Calculated properties

HSE06@PBE run on Li2TaNbO6 (R3) finished: calculated minimum direct band gap = 5.471 eV
PBE+D3(BJ) run on hexagonal zirconium sulfide (ZrS2) (P6_3/mmc, no. 194) finished: volume per atom = 22 A^3/atom
PBE run on cubic GaMn3 (Fm-3m, no. 225), +1.5% uniaxial deformation along [110] finished: magnetization M = 0.0 μB per atom [experiment: GaMn3 (cubic D0_3, Fm-3m): saturation moment per atom = 0.133 μB (film, 300 K, on V-buffered MgO, possible atomic disorder)]
PBE run on Ga5PAs4 (I-4), +1.5% biaxial strain in the (001) plane, other dimensions held finished: calculated minimum direct band gap = 0.161 eV [experiment: unstrained GaP0.2As0.8 (alloy, F-43m): band gap = 1.65 eV (300 K, direct, electroreflectance)]
PBEsol run on trigonal Co3NiPbSi (P3m1, no. 156), -1.5% uniaxial deformation along [0001] finished: density of states within about 0.2 eV of the Fermi energy = 1.218 states/eV per atom, spin polarization near the Fermi level = -42.61 %, maximum atom-resolved spin moment = 0.830 μ_B, energy difference ΔE with respect to the unstrained lattice = 0.857 meV atom⁻¹, stress along the uniaxial loading direction (positive for tension) = -0.981 GPa
SevenNet-l3i5 (machine-learned potential) run on Ta3Mo3N4 (P4mm), +4.5% shear strain between [110] and [001] finished: energy difference ΔE with respect to the unstrained lattice = 6.201 meV atom⁻¹, shear stress = 4.123 GPa
r2SCAN run on tetragonal tin oxide (SnO2) (P4_2/nmc, no. 137) finished: volume per atom = 11 A^3/atom [experiment: SnO2 (P42/mnm): volume = 11.97 Å³/atom (diffraction)]
optB88-vdW run on GaAlP2 (P-4m2) finished: incompressibility = 80 GPa
PBEsol run on rhombohedral intermetallic Au4InAg (R3, no. 146), +1% (0001) biaxial strain finished: (0001) out-of-plane strain = -1.145 %
PBE run on tetragonal zirconium titanium carbide (ZrTiC2) (P4/mmm, no. 123) finished: density of states within about 0.2 eV of the Fermi energy = 0.158 states/eV per atom, mean Fermi velocity ⟨v_F⟩ = 5.001 10⁵ m/s, polycrystalline shear modulus in the Voigt-Reuss-Hill approximation = 164.7 GPa, VRH-averaged elastic modulus E = 398.2 GPa, C11 = 442.0 GPa, C12 = 133.4 GPa
PET-OMat-S (machine-learned potential) run on cubic Cl3NZn3 (Pm-3m, no. 221) finished: polycrystalline shear modulus in the Voigt-Reuss-Hill approximation = 43.67 GPa, VRH-averaged elastic modulus E = 107.9 GPa, C11 = 121.6 GPa, C12 = 41.28 GPa, C44 = 46.18 GPa
PBEsol run on trigonal CrPb2Se2Te (P3m1, no. 156) finished: density = 8.152 g/cm³, average nearest-neighbor distance = 2.804 angstrom, cell length a = 3.898 angstrom, length of lattice vector c = 11.64 angstrom, average of the 6 shortest interatomic distances from the Cr site = 2.642 angstrom
optB86b-vdW run on monoclinic HfO2 (P2_1/c, no. 14), -0.5% (100) biaxial strain finished: m_h* (harmonic average over directions) = 2.362 m0
PBEsol+D3 run on orthorhombic magnesium cadmium zinc oxide (MgCdZn2O4) (Amm2, no. 38), +2.4% (001) biaxial strain finished: volume per atom = 13 A^3/atom
r2SCAN+D3(BJ) run on hexagonal CGe (P6_3/mmc, no. 194), NiAs-type input structure finished: density = 6.790 g/cm³, average nearest-neighbor distance = 2.180 angstrom, cell length a = 3.043 angstrom, length of lattice vector c = 5.164 angstrom, d_min(Ge–any atom) = 2.180 angstrom
PBEsol run on trigonal AlBN2 (P3m1, no. 156) finished: average electron effective mass = 0.49 m0
PBEsol run on tetragonal lead zirconium titanium oxide (Pb3ZrTi2O9) (P4/mmm, no. 123) finished: average electron effective mass = 0.71 m0
r2SCAN+D4 run on cubic InN finished: volume per atom = 16 A^3/atom [experiment: InN (P63mc): volume = 15.39 Å³/atom (diffraction)]
GFN1-xTB (tight binding) run on tetragonal tin silicide (SnSi2) (I4/mmm, no. 139) finished: ΔE relative to I-4m2 = 38.54 meV atom⁻¹
GFN1-xTB (tight binding) run on rhombohedral AsB6N5 (R32, no. 155) finished: lowest Γ-point phonon frequency excluding acoustic modes (imaginary reported as negative) = -208.4 cm⁻¹
HSE06 run on cubic cesium indium aluminum hydride (Cs2InAlH6) (Fm-3m, no. 225) finished: calculated energy gap = 0.9 eV
PBEsol run on MnCu7As4 (Amm2), on the lattice of MnCu7Sb4 finished: calculated energy gap = 0.0 eV
PBEsol run on tetragonal potassium sodium aluminum telluride (KNaAl2Te4) (I422, no. 97) finished: incompressibility = 23 GPa
SCAN run on monoclinic GeO2Sn (P2_1/m, no. 11) (remark: doubtful) finished: average electron effective mass = 0.52 m0